Simulation summary

compound & space group & lab value & method & mean atomic volume [Å³/atom] \\
\hline
Ni3S4 & Fd-3m & volume = 16.05 Å³/atom (diffraction) & vdW-DF2 & 16.7 \\
Ni3TeO6 (nickel orthotellurate) & R3, rhombohedral & volume = 10.34 Å³/atom (diffraction) & DFT-HSE06 & 10.4 \\
Cs5P5Se12 & P-4, tetragonal & volume = 33.46 Å³/atom (292 K, diffraction) & optB88-vdW & 33.2 \\
D024 TiPd3 & P6_3/mmc, hexagonal & TiPd3 (Pm-3m): volume = 13.94 Å³/atom (diffraction) & DFT-PBE & 15.1 \\